With DFT-LDA, we obtain for titanium disulfide (P6₃mc) (remark: doubtful: it includes the strain energy of another functional's geometry) a ΔH_f of -1.5 eV/atom. Experimentally, TiS2 (P-3m1) has a formation enthalpy of -407 kJ/mol (powder, thermochemical tables of Kubaschewski et al.).